First-principles data

PBEsol predicts that AuLi2PSe4 [I-42m] has an average volume per atom of 22.5 Å^3/atom.
PET-OMAD-S+D3(BJ) (machine-learned potential) gives NOBrF4 [I4cm] (at 3 GPa) a wavenumber of the lowest-lying optical phonon at the Brillouin zone centre (negative if imaginary) of 84.62 1/cm.
HSE06 predicts that NbMn4Mg [F-43m] has an average volume per atom of 18.2 Å^3/atom.
r2SCAN gives ScZrRhCu [F-43m] (under biaxial strain of +1.5% in the (001) plane) a density of 7.223 g cm⁻³, an average nearest-neighbor distance ⟨dNN⟩ of 2.828 Å, a shortest Cu–X distance (X in the first shell) of 2.828 Å, a longest center-to-vertex distance in the Cu coordination polyhedron of 2.828 Å and an out-of-plane strain ε⊥ for the (001) orientation of -1.782 %.
HISS gives NbV3C4 [Pmmm] a density of electronic states g(E) within roughly 0.2 eV on either side of the Fermi level of 0.360 states/eV per atom.
r2SCAN predicts that SnCd3Se2Te2 [R3m] (remark: doubtful: it includes the strain energy of another functional's geometry) has an E_f of -0.47 eV atom⁻¹.
PBEsol predicts that ZrCu2Ge2 [I4/mmm] has a density of electronic states g(E) within roughly 0.2 eV on either side of the Fermi level of 0.335 states/eV per atom, a polycrystalline shear modulus in the Voigt-Reuss-Hill approximation of 42.24 GPa, a polycrystalline Young's modulus (Hill) of 115.0 GPa, a c11 of 197.2 GPa, a c12 of 106.1 GPa and a c13 of 108.4 GPa.
EAM (force field) predicts that Mo2Ni [I4/mcm] has a wavenumber of the lowest-lying optical phonon at the Brillouin zone centre (negative if imaginary) of 152.1 1/cm.
HSE06+D3(BJ) gives MoSbBi [I4/mmm] (4 GPa) (remark: doubtful) a density of electronic states g(E) within roughly 0.2 eV on either side of the Fermi level of 0.424 states/eV per atom.
MACE-MPA-0+D3(BJ) (machine-learned potential) gives Ga2Br4ICl [Cm] a bulk modulus B of 18 GPa.
HSE06 gives ScAgTe2 [R3m] an average volume per atom of 29.3 Å^3/atom.
r2SCAN gives Nb5In3 [Cmmm] an average volume per atom of 19.1 Å^3/atom.
PBEsol predicts that Cu8Ga [I4/mmm] (remark: without LO-TO splitting) has a top zone-centre optical mode of 226 1/cm.
r2SCAN+D3(BJ) predicts that P2S3 [P21/c] (constrained to the As2S3 lattice) has a wavenumber of the lowest-lying optical phonon at the Brillouin zone centre (negative if imaginary) of 26.55 1/cm.
PET-OMAD-S (machine-learned potential) predicts that Sc4AgAl3 [Pmmm] (remark: without LO-TO splitting) has a top zone-centre optical mode of 328 1/cm.
LDA gives BaSc2Te4 [Cccm] (remark: doubtful: it includes the strain energy of another functional's geometry) an E_f of -1.18 eV atom⁻¹.
PBEsol predicts that TlInCl3 [R3] (under biaxial strain of +1.5% in the (0001) plane) has a static εr of 15.0.
HSE12s gives La3CuNi [Cmcm] a computed VBM–CBM gap of 0.00 eV.
r2SCAN gives ordered CdSe0.25Te0.75 [P4/mmm] a density of electronic states g(E) within roughly 0.2 eV on either side of the Fermi level of 0.324 states/eV per atom.
PET-MAD-S 1.6 (machine-learned potential) predicts that BaSrSTe [R3m] has an average volume per atom of 35.0 Å^3/atom.
r2SCAN predicts that LiAgB2S4 [I-4] has an average electron effective mass of 0.44 m_e.
HSE06 predicts that In2Al3P5 [Imm2] has a computed smallest direct gap of 2.337 eV.
PET-OMat-S (machine-learned potential) predicts that Rb3Cr3TeS5 [Cm] has an E_f of -0.80 eV atom⁻¹.
r2SCAN gives SrMgZnGa2 [I-4m2] (1 GPa) (remark: without LO-TO splitting) a top zone-centre optical mode of 254 1/cm.
r2SCAN predicts that ordered Sc0.4In0.6N [Imm2] has an average electron effective mass of 0.27 m_e.
mBEEF gives Rb2SrIn [P4/mmm] an average volume per atom of 58.2 Å^3/atom.
Measurements on InGaS3 (P61) find a band gap of 2.73 eV (imaging spectroscopic ellipsometry). HSE06+D3(BJ) gives InGaS3 [Cmc21] a computed VBM–CBM gap of 2.86 eV.
AM05 predicts that Zr2Mo3Ir [R-3m] has a density of electronic states g(E) within roughly 0.2 eV on either side of the Fermi level of 0.756 states/eV per atom.
PBEsol predicts that Pt2In [P-1] has a density of electronic states g(E) within roughly 0.4 eV on either side of the Fermi level of 0.398 states/eV per atom and a frequency of the highest optical mode at Γ in the computed cell of 185.1 1/cm.
r2SCAN+rVV10 gives ScNbMoGa [P4mm] (under biaxial strain of -0.5% in the (110) plane) an average volume per atom of 17.4 Å^3/atom.
r2SCAN gives ordered Ba0.5Ca0.5Eu2 [P4/mmm] (remark: without LO-TO splitting) a top zone-centre optical mode of 113 1/cm.
r2SCAN+D3(BJ) predicts that MgAl2SnAs4 [I-42m] has an E_f of -0.49 eV atom⁻¹.